* CaPdInGe (R3m, no. 160): PET-MAD-S 1.6 (machine-learned potential) (remark: without LO-TO splitting) top optical phonon 199 cm-1
* Cd2ZnO2Cl2 (C2/m): DFT-HSE06 density 5.221 g/cm³, mean distance to the nearest neighbour 2.215 Å, lattice constant a 12.21 Å, lattice constant b 3.688 Å, lattice constant c 6.395 Å, β of the conventional cell 119.7 °
* BaPtN (P4$_{2}$/mmc, no. 131), +2.25% shear strain between [100] and [001]: PET-OMAD-S (machine-learned potential) energy relative to the unstrained cell 0.858 meV/atom, shear stress 0.591 GPa
* W$_{5}$Mo$_{7}$ (P2/m, no. 10), +2% biaxial strain in the (001) plane: PET-OMat-S (machine-learned potential) volume 16.3 Å³/atom
* beryllium oxide (BeO) (P4$_{2}$/mnm, no. 136): DFT (LDA) mean electron mass 0.61 m_e
* NdNi2Al5 (Immm): DFT-PBEsol calculated band gap 0.00 eV
* RbRhSe$_{2}$ (R-3m, no. 166): TASK mean electron mass 0.39 m_e
* CaNbNO2 (I4/mcm): DFT-HSE06 calculated band gap 1.65 eV; vs measured: CaNbNO2 (alloy, Pnma): band gap = 2.0 eV
* BaRu$_{2}$BiP (I4mm, no. 107): rSCAN density of states within about 0.2 eV of the Fermi level 0.449 states/eV per atom
* Bi$_{3}$O$_{4}$Br (P4/mmm, no. 123): AM05 volume 18.0 Å³/atom; vs measured: Bi3O4Br (Pnna): volume = 19.23 Å³/atom (diffraction)
* BaSrCuAsO (P-1): DFT-PBEsol (remark: doubtful) mean electronic relative permittivity 9.371, long-wavelength refractive index (mean over directions) 3.061
* Mg2Zn3S5 (Imm2), +0.5% uniaxial strain along [010]: DFT-r2SCAN mean electron mass 0.23 m_e
* CuSnS$_{3}$ (P2$_{1}$/m, no. 11): MS0 density of states within about 0.2 eV of the Fermi level 0.293 states/eV per atom
* Cu3Au-type HfPt$_{3}$: DFT-PBEsol Poisson's ratio (Hill average) 0.291, longitudinal speed of sound in a polycrystal 4.612 km/s, transverse speed of sound in a polycrystal 2.505 km/s, elastic Debye temperature 331.4 K
* FeCo$_{3}$Si$_{2}$ (C2/m, no. 12), at 5 GPa: MACE-MPA-0 (machine-learned potential) volume 10.6 Å³/atom
* RbNaLiNiO$_{2}$ (I-4m2, no. 119): PBEsol+DMFT largest lasting moment of a d shell in the paramagnet 1.006 μB, largest instantaneous moment of a d shell 1.163 μB
* CrMoAs$_{2}$ (Pmc2$_{1}$, no. 26), at 12 GPa: DFT-HSE06 volume 13.9 Å³/atom
* Nb3Ta2W3 (Immm): HISS density of states within about 0.2 eV of the Fermi level 0.652 states/eV per atom
* Fe2CoCuB4 (Imm2), -1.6% uniaxial strain along [100]: DFT-PBEsol longest distance from Fe to its first shell of neighbours 2.151 Å, mean transverse strain 0.538 %
* VCuSn$_{2}$ (P4/mmm, no. 123): optB88-vdW (remark: not the ground state; doubtful) volume 18.4 Å³/atom
* Rh$_{4}$IrPtAl$_{6}$ (P4/mmm, no. 123): PET-OMat-S (machine-learned potential) elastic constant C44 103.2 GPa, Poisson's ratio (Hill average) 0.357, longitudinal speed of sound in a polycrystal 5.325 km/s, transverse speed of sound in a polycrystal 2.509 km/s, elastic Debye temperature 350.8 K
* Cu$_{5}$CoPd$_{3}$Pt (Pmm2, no. 25): DFT-HSE06 volume 13.3 Å³/atom
* In$_{4}$Al$_{2}$Sb$_{3}$As$_{3}$ (P-4m2, no. 115), -2.4% biaxial strain in the (001) plane: DFT-PBEsol volume 28.8 Å³/atom
* CdI3 (C2), +0.8% biaxial strain in the (100) plane: DD-r2SCANH calculated smallest direct gap 3.564 eV, median energy of the optical transitions 7.325 eV
* Ti$_{2}$MnF$_{9}$ (P-3m1, no. 164): CHGNet 0.3.0 (machine-learned potential) volume 16.0 Å³/atom
* ordered Mg$_{0.25}$Hg$_{0.75}$Se$_{0.75}$Te$_{0.25}$ (P3m1, no. 156), -1.5% biaxial strain in the (11-20) plane: MS0 volume 29.4 Å³/atom
* B$_{4}$Al$_{3}$NAs$_{6}$ (R3m, no. 160): DFT-PBEsol volume 16.3 Å³/atom
* bismuth monotelluride (BiTe) (P6$_{3}$/mmc, no. 194): DFT (LDA) volume 38.9 Å³/atom; vs measured: BiTe (P-3m1): volume = 33.89 Å³/atom (diffraction)
* Zr4N (Pm-3m): WC volume 18.4 Å³/atom
* K3NbSe2Te2 (Fmm2): DFT-r2SCAN mean electron mass 1.03 m_e
* 1T-tantalum ditelluride (P-3m1, no. 164): HSE06+D3(BJ) calculated band gap 0.00 eV; vs measured: TaTe2 (C2/m): band gap = 0 eV (metallic, no gap)
* C26H16O2 (P21/c): r2SCAN+D4 hole mass (harmonic mean over directions) 1.971 m_e